| crystal | symmetry | case | method | remark | result | experiment |
|---|---|---|---|---|---|---|
| Bi₂Mn₂Ba | P3̄m1 | - | WC | not the ground state | net spin moment 1.9 Bohr magnetons per atom | - |
| ScLiSSe | P3m1 | - | HSE06 | - | calculated lowest direct band-gap energy E_dir 3.338 eV; harmonic average of the effective mass of holes over crystal directions 0.417 mₑ | - |
| scheelite zirconium germanate | - | - | MS-PBEl | - | calculated band gap 4.3 eV | - |
| ordered BeCdS₀.₅Te₁.₅ | Pmm2 | - | HSE06 | - | mean atomic volume 26 Å^3/atom | - |
| Cr₂TaSiC₄ | P3m1 | under 4.5 GPa pressure | r2SCAN | - | DOS near E_F (about ±0.2 eV) 0.280 states/eV per atom; spin polarisation in the vicinity of the Fermi level -5.37 %; maximum spin magnetic moment on a single atom 1.880 μB | - |
| Ga₂AuLa₃ | P4/mmm | under biaxial strain of -0.75% in the (001) plane | r2SCAN | - | lowest Γ-point phonon frequency excluding acoustic modes (imaginary reported as negative) 45.75 cm^-1 | - |
| GaTlMg₆N | F4̄3m | - | HSE06 | - | enthalpy of formation -0.2 eV per atom | - |
| dicobalt carbide (Co₂C) | Pnnm | - | PBEsol | - | mean atomic volume 9 Å^3/atom | volume 9.38 Å³/atom (diffraction) |
| ordered GaTe₀.₅Se₀.₅ | P6̄m2 | uniaxial strain ε = -1.2% along [112̄0] | rVV10 | without LO-TO splitting | maximum zone-center phonon frequency (no LO-TO splitting) 276 cm^-1 | - |
| CoPtNi2N | P4/mmm | - | PBEsol | not the ground state | enthalpy of formation 0.0 eV per atom | - |
| Al₂Mo | P2/m | - | r2SCAN | - | density ρ 5.439 g/cc; average nearest-neighbor distance 2.650 Å; lattice parameter along the a axis 4.905 Å; b lattice parameter 2.752 Å; lattice parameter c 6.790 Å; interaxial angle β in the conventional cell 92.94 deg | - |
| Sn₂ZrO₆ | P3̄1m | - | LDA+U | - | harmonic average of the effective mass of holes over crystal directions 1.175 mₑ; polycrystalline shear modulus in the Voigt-Reuss-Hill approximation 92.87 GPa; modulus of elasticity (Hill average) 240.4 GPa; C11 340.9 GPa; C12 162.4 GPa | - |
| ordered In₀.₇₅Al₀.₂₅P₀.₇₅Sb₀.₂₅ | R3m | - | AM05 | - | calculated band gap 0.4 eV | - |
| magnetite (ferroferric oxide) | Fd3̄m | under 10 GPa pressure | r2SCAN | doubtful: the run may have ended in a false, metastable or unconverged electronic or spin state | net spin moment 2.0 Bohr magnetons per atom | Fe3O4 (Fd-3m) at ambient pressure: saturation moment per atom 0.586 μB (approximate) |
| W₂Ti₂C₃ | Imm2 | - | HSE06 | - | calculated band gap 0.0 eV | - |
| CuKS | P6̄m2 | - | SG4 | - | harmonic average of the effective mass of holes over crystal directions 0.403 mₑ; polycrystalline shear modulus in the Voigt-Reuss-Hill approximation 28.80 GPa; modulus of elasticity (Hill average) 71.84 GPa; C11 124.0 GPa; C12 47.26 GPa | - |
| ordered InP₀.₂₅As₀.₇₅ | P4̄m2 | - | r2SCAN | - | K_0 60 GPa | - |
| Hf3Ni2IrCu3Al3 | Imm2 | - | r2SCAN | - | mean separation ⟨d⟩ between nickel and its 8 closest neighbors 2.645 Å | - |
| TaInF₆ | R3̄ | - | PBEsol | - | enthalpy of formation -2.9 eV per atom | - |
| GaCdCaSr | F4̄3m | - | LDA | without LO-TO splitting | maximum zone-center phonon frequency (no LO-TO splitting) 161 cm^-1 | - |
| SnLiCsS₂ | C2/m | - | PET-OMAD-S (machine-learned potential) | - | mean atomic volume 28 Å^3/atom | - |
| Ba₄PCl₅ | Immm | - | r2SCAN | - | m_e* 0.54 mₑ | - |
| magnesium cyanamide (MgCN₂) | R3̄m | [112̄0]–[11̄00] shear strain: +0.75% | BEEF-vdW | - | calculated lowest direct band-gap energy E_dir 4.852 eV | - |
| VAg₂PO₆ | C2/m | under biaxial strain of +1% in the (010) plane | r2SCAN | - | largest V–ligand distance in the first coordination shell 1.693 Å; strain perpendicular to the (010) plane -0.488 % | - |